When Li2SrGeS4 (I-42m) is measured, the volume is 20.73 Å³/atom (293 K, diffraction). According to r²SCAN, Li2SrGeS4 (I-42m) has a volume per atom of 21.1 Å^3/atom.
According to r²SCAN, titanium silicide (Ti2Si) (P-62m) has a mass density of 4.38 g/cm³, a signed distance to the hull of all other phases (positive above) of 1 meV atom⁻¹, an E_coh of 5.39 eV/atom and a Fermi-level density of states of 0.47 per eV per atom.
According to r²SCAN, the (110) surface of ScCo2Ge (Fm-3m) has an electron work function of 3.90 eV.
At the r²SCAN level, Sc3Co (Pnma) shows a shear modulus of 23 GPa and a Young's modulus E of 62 GPa.
According to r2SCAN+rVV10, the (101) surface of Hg2ZnSe3 (Cc) has a surface formation energy of 0.38 J/m^2.
At the r²SCAN level, dysprosium mercury sulfide (Dy4HgS2) (Cmcm) shows a volume per atom of 24.4 Å^3/atom.
At the r²SCAN level, the (121) face of LiAlGe2P4 (I-4) (remark: may be polar) shows a surface formation energy of 0.88 J/m^2.
At the HSE06 level, W3TeS5 (C2/m) shows a computed energy band gap of 1.24 eV.